K2CdSnO4 (Pmn2_1) by G0W0@r2SCAN → calculated band gap by G0W0 3.86 eV
GaAlN2 (Pna21) by G0W0@r2SCAN → calculated band gap by G0W0 4.94 eV
Tb3NbO7 (Cmcm) by G0W0@r2SCAN (remark: 4f levels left out) → calculated band gap by G0W0 4.83 eV
Al2SbAs (I-42d) by G0W0@r2SCAN → calculated band gap by G0W0 2.12 eV
Pb2IBrF2 (P4mm) by G0W0@r2SCAN → calculated band gap by G0W0 3.81 eV
BiVO4 (Pbcn) by G0W0@r2SCAN → calculated band gap by G0W0 3.94 eV
MgB4 (Pnma) by G0W0@r2SCAN → calculated band gap by G0W0 0.79 eV
rhombohedral Al4C3 (R-3m), atoms: as cut by G0W0@r2SCAN → calculated band gap by G0W0 2.40 eV [experiment: band gap 2.0 eV (approximate value)]
BiGa2S4 (P4/nnc) by G0W0@r2SCAN → calculated band gap by G0W0 3.66 eV
Ba6SrZr(BO3)6 (R-3) by G0W0@r2SCAN → calculated band gap by G0W0 7.02 eV
Cs2Zr(BO3)2 (R-3m) by G0W0@r2SCAN → calculated band gap by G0W0 6.23 eV
Sn6SiO8 (F-43m) by G0W0@r2SCAN → calculated band gap by G0W0 2.72 eV
Na2HgTe2 (Ibam) by G0W0@r2SCAN → calculated band gap by G0W0 1.57 eV
SrBe3O4 (P-62c) by G0W0@r2SCAN → calculated band gap by G0W0 6.79 eV
BaSb2B2O7 (R32) by G0W0@r2SCAN → calculated band gap by G0W0 4.45 eV
Ba4Zr3O10 (I4/mmm) by G0W0@r2SCAN → calculated band gap by G0W0 5.22 eV
cristobalite-type PON (I2_12_12_1) by G0W0@r2SCAN → calculated band gap by G0W0 8.06 eV
CdAsO2Cl (P21/m) by G0W0@r2SCAN → calculated band gap by G0W0 4.54 eV
pseudowollastonite-type SrSiO3, against: InP by G0W0@r2SCAN → calculated band gap by G0W0 7.85 eV
Lu2Si2O7 (C2/m) by G0W0@r2SCAN → calculated band gap by G0W0 7.58 eV [experiment: optical gap 7.15 eV (10 K, exciton peak in synchrotron VUV luminescence excitation)]
Zn4TeSe3 (I-42m), against: water by G0W0@r2SCAN → calculated band gap by G0W0 2.54 eV
β-Sr2SiO4 (P21/c), atoms: as cut by G0W0@r2SCAN → calculated band gap by G0W0 7.50 eV
zinc-blende ZnS (F-43m) by G0W0@r2SCAN → calculated band gap by G0W0 3.70 eV [experiment: band gap 3.84 eV (β, zincblende)]
HgCd3Te4 (P-43m) by G0W0@r2SCAN → calculated band gap by G0W0 1.23 eV [experiment: Cd0.75Hg0.25Te (alloy, F-43m): optical gap 1.15 eV (film, electrodeposited as x = 0.72, annealed at 300 C with Hg loss, optical absorption)]